compound  symmetry  system  method  remark  result  experiment
LiPbAlBi2  Pmmm  +2.4% biaxial strain in the (001) plane  PBEsol  doubtful: the k-mesh, or the interpolation on it, may be too coarse  N(E) within ~0.2 eV of EF 0.553 states/eV per atom  -
Ti3Ag  Pm-3m, #221  +1% (001) biaxial strain  r²SCAN  -  N(E) within ~0.2 eV of EF 1.669 states/eV per atom; Fermi velocity averaged over the Fermi surface 1.564 10⁵ m/s; maximum atom-resolved spin moment 0.006 μB  -
Ge3C  P3m1, #156  +2.4% (10-10) biaxial strain  PBEsol  -  N(E) within ~0.2 eV of EF 0.188 states/eV per atom; energy difference ΔE with respect to the unstrained lattice 11.98 meV per atom; average in-plane stress (tensile positive) 4.533 GPa  -
TiCo2Al  P4/mmm  -  PBE  -  N(E) within ~0.2 eV of EF 0.559 states/eV per atom; Fermi velocity averaged over the Fermi surface 2.925 10⁵ m/s; spin polarization near the Fermi level 42.54 %; maximum atom-resolved spin moment 0.646 μB  TiCo2Al (Fm-3m): ordered moment = 0.35 μB (for Co)
Fe2P-type CoNiP  -  -  LDA  doubtful  N(E) within ~0.2 eV of EF 0.603 states/eV per atom  -
ordered AlAs0.25Sb0.75  Cmmm, #65  at 6 GPa  LAK  -  N(E) within ~0.2 eV of EF 0.405 states/eV per atom  -
ReSeTe  P-6m2, #187  -  PBE+D3(BJ)  -  N(E) within ~0.2 eV of EF 0.874 states/eV per atom; spin polarization near the Fermi level 11.28 %; maximum atom-resolved spin moment 0.463 μB  -
KTiSe2  R3m, #160  -  rSCAN  -  N(E) within ~0.2 eV of EF 0.325 states/eV per atom; Fermi velocity averaged over the Fermi surface 2.087 10⁵ m/s; spin polarization near the Fermi level 97.93 %; maximum atom-resolved spin moment 0.758 μB  -
TiTaNbN3  Imm2, #44  -  WC  -  N(E) within ~0.2 eV of EF 0.404 states/eV per atom  -
TiW6  Fmmm, #69  -  PBE  -  N(E) within ~0.2 eV of EF 0.620 states/eV per atom  -
Cu2NCl  C2, #5  -  PBE+D3(BJ)  -  N(E) within ~0.2 eV of EF 0.431 states/eV per atom; Fermi velocity averaged over the Fermi surface 3.636 10⁵ m/s  -
Ag3Ni  Pm-3m, #221  -  WC  doubtful  N(E) within ~0.2 eV of EF 0.495 states/eV per atom  -